Calculations on MgZrRhIn intermetallic in F-43m with SevenNet-0 (machine-learned potential) (remark: without LO-TO splitting) yield a highest zone-center phonon of 252 cm⁻¹.
In the lab, Pd3V (I4/mmm) shows a volume of 14.34 Å³/atom (diffraction). With MEAM (force field), we obtain for L12 Pd<sub>3</sub>V a volume of 14.5 Å³ per atom.
Calculations on CdLiBN<sub>2</sub> in I-4m2 with r²SCAN yield a bulk modulus of 82 GPa.
When unstrained Y2O3 (Ia-3) is measured, the band gap is 5.6 eV (approximate value). With HSE06, we obtain for A-type yttrium oxide (under uniaxial strain of -2% in the [11-20] direction) a calculated smallest direct gap of 6.064 eV, a hole mass (harmonic mean over directions) of 0.897 m_e, an energy relative to the unstrained cell of 1.214 meV/atom and a uniaxial stress, positive in tension of -1.405 GPa.
Calculations on Mn<sub>4</sub>Ir<sub>2</sub>Co intermetallic in R-3m with PBEsol+DMFT yield a largest lasting moment of a d shell in the paramagnet of 3.853 μB and a largest instantaneous moment of a d shell of 3.978 μB.
Calculations on MgZrPd<sub>2</sub> intermetallic in Cmmm (ε<sub>biax</sub> = +4.5% in the (100) plane, all other strains zero) with PBEsol yield a density of states within about 0.2 eV of the Fermi level of 0.667 states/eV per atom, an energy relative to the unstrained cell of 43.07 meV/atom and a mean in-plane stress, positive in tension of 8.286 GPa.
Calculations on niobium manganese carbide (NbMnC) in P-62m with r²SCAN yield a formation energy of -0.19 eV per atom.
When Ti (P63/mmc) is measured, the longitudinal speed of sound is 6070 m/s, or 6.07 km/s (298 K) and the transverse speed of sound is 3182 m/s (293 K). When Ti (hcp, P63/mmc) is measured, the Poisson's ratio is 0.34. When Ti (α, A3, P63/mmc) is measured, the Debye temperature is 415 K. Calculations on Ti in Fm-3m with LDA yield an elastic constant C44 of 57.93 GPa, a Poisson's ratio (Hill average) of 0.376, a longitudinal speed of sound in a polycrystal of 5.819 km/s, a transverse speed of sound in a polycrystal of 2.593 km/s and an elastic Debye temperature of 345.8 K.
With r²SCAN, we obtain for AlGa<sub>6</sub>As<sub>6</sub>Sb in R3m (+1.5% isotropic strain within the (11-20) plane) a lattice constant c of 70.61 Å, a density of 4.994 g/cm³, a mean distance to the nearest neighbour of 2.487 Å, a shortest distance from Ga to its first shell of neighbours of 2.469 Å, a longest distance from Ga to its first shell of neighbours of 2.681 Å and a strain normal to the (11-20) plane of -0.736 %.
Calculations on zirconium platinum nickel germanide (Zr<sub>3</sub>Pt<sub>2</sub>NiGe<sub>3</sub>) in P3m1 (ε<sub>biax</sub> = +1% in the (11-20) plane, all other strains zero) with r²SCAN (remark: doubtful) yield an electron effective mass of 1.15 electron masses.
Calculations on LaRuPb intermetallic in P4/nmm with HSE06 yield a formation energy of -0.45 eV per atom.
With PET-OMAD-S (machine-learned potential), we obtain for Rh<sub>3</sub>Cu<sub>2</sub> intermetallic in R-3m a shear modulus (Hill average) of 112.3 GPa, a Young's modulus (Hill average) of 289.5 GPa, an elastic constant C11 of 426.4 GPa, an elastic constant C12 of 150.4 GPa, an elastic constant C13 of 129.9 GPa and an elastic constant C33 of 387.2 GPa.
With LDA, we obtain for HfZr2Ru4Ge4 in Immm a calculated band gap of 0.00 eV.
Calculations on B4NP2As in P3m1 with r²SCAN yield a volume of 10.8 Å³ per atom.
With r²SCAN, we obtain for lanthanum iridium rhodium germanide (La<sub>2</sub>Ir<sub>3</sub>RhGe<sub>4</sub>) in P-4m2 (external pressure of 5 GPa) (remark: doubtful: the k-mesh, or the interpolation on it, may be too coarse) a density of states within about 0.2 eV of the Fermi level of 0.521 states/eV per atom.
Calculations on MoPSb in Cmc2<sub>1</sub> (-2.4% isotropic strain within the (100) plane) with revTPSS yield a calculated band gap of 0.00 eV.